Sr2AlAsO6 in Fm-3m was studied in HSE06, where its calculated bandgap energy equals 3.29 eV.
Within vdW-DF2, SrPdAg4 in F-43m is found to have a calculated bandgap energy of 0.00 eV.
Within HSE06, Ni7Hg in Fm-3m is found to have a calculated bandgap energy of 0.00 eV.
Within HSE06, YHfNb2Ge2 in P4mm is found to have a calculated bandgap energy of 0.00 eV.
TaNb3CN in Cm (on the lattice of TaMo3CN) was studied in OFR2, where its calculated bandgap energy equals 0.00 eV.
Within MS0, Cs2TiI6 in Fm-3m is found to have a calculated bandgap energy of 1.41 eV. Experiment gives it an optical gap of 1.02 eV (powder, indirect optical onset).
Within HSE06, ScHf2N2 in Immm (on the lattice of ScTi2N2) is found to have a calculated bandgap energy of 0.00 eV.
Within HSE06, AlGa2PAs2 in I-4m2 (+3% uniaxial strain along [100], other dimensions held) is found to have a calculated bandgap energy of 1.88 eV.
Within LC-ωPBE, Mg2Cd4TeSSe4 in C2/m (remark: doubtful) is found to have a calculated bandgap energy of 4.73 eV.
NaLi2N in I-4m2 was studied in HSE06, where its calculated bandgap energy equals 0.83 eV.
Within r2SCAN+D3(BJ)-ATM, CaGa4O7 in C2/c is found to have a calculated bandgap energy of 3.33 eV.
Within HSE06, CaSnF6 in C2/m is found to have a calculated bandgap energy of 8.10 eV.
Within r2SCAN+rVV10, Zr2AuZn in Pmm2 is found to have a calculated bandgap energy of 0.00 eV.
Within HSEsol, MgCdHgS3 in Imm2 is found to have a calculated bandgap energy of 1.96 eV.
Pt3SeS3Te2 in P3m1 (+2.4% biaxial strain in the (0001) plane) was studied in r2SCAN+D3(BJ), where its calculated bandgap energy equals 0.00 eV.
FeNi3Al4 in P4/mmm (+1.2% biaxial strain in the (100) plane) was studied in rev-vdW-DF2, where its calculated bandgap energy equals 0.00 eV.
Ag3TeSe3Br in R3m was studied in HSE06, where its calculated bandgap energy equals 1.83 eV.
TaReMoP3 in Cm was studied in HSE06, where its calculated bandgap energy equals 0.00 eV.
Within r2SCAN+SOC, LaRu2Si2N in I4/mmm is found to have a calculated bandgap energy of 0.00 eV.
Co2FeSi in Fm-3m (under biaxial strain of +2.25% in the (001) plane) was studied in HSE06, where its calculated bandgap energy equals 0.00 eV.
Within HSE06, Ag2Hg2P2Se7S in P1 is found to have a calculated bandgap energy of 1.85 eV.
Within M08-HX, wurtzite Si0.5Ge0.5 in P6_3mc (under biaxial strain of +2.4% in the (0001) plane) (remark: doubtful) is found to have a calculated bandgap energy of 2.78 eV. In the lab, Si0.5Ge0.5 (alloy, amorphous) shows an optical gap of 1.45 eV (film, hydrogenated a-Si,Ge:H, about 50 at.% Ge, glow discharge, Tauc plot).
K2Ag2Cd2Se3S in P1 was studied in HSE06, where its calculated bandgap energy equals 2.56 eV.
HfTiSe2Te2 in Pm (under biaxial strain of +0.5% in the (100) plane) was studied in r2SCAN+D3(BJ), where its calculated bandgap energy equals 0.00 eV.
MgO was studied in HSE06, where its calculated bandgap energy equals 6.63 eV. Experimentally, it has a band gap of 7.8 eV (direct).
Bi2S3 in R-3c (+1.6% [0001] uniaxial strain) was studied in AM05, where its calculated bandgap energy equals 0.99 eV. Experiment gives unstrained Bi2S3 (phase not stated) a band gap of 1.3 eV (direct, approximate).
YSc2Pt6Pd3 in C2/m was studied in WC, where its calculated bandgap energy equals 0.00 eV.
Within HSE06, Mg2Si in Fm-3m (+1.5% shear strain between [001] and [110]) is found to have a calculated bandgap energy of 0.52 eV. Experiment gives unstrained Mg2Si (Fm-3m) a band gap of 0.77 eV (extrapolated to 0 K).
hcp Zn in P63/mmc (started as Cmcm) was studied in HSE06, where its calculated bandgap energy equals 0.00 eV. When it is measured, the band gap is 0 eV (a metal, no gap).
Within optPBE-vdW, Ba2HfS4 in I4/mmm is found to have a calculated bandgap energy of 0.92 eV.
Mg4NiZn3 in P4/mmm was studied in HSE06, where its calculated bandgap energy equals 0.00 eV.
Hf2CuC in P63/mmc was studied in MS-B86bl, where its calculated bandgap energy equals 0.00 eV.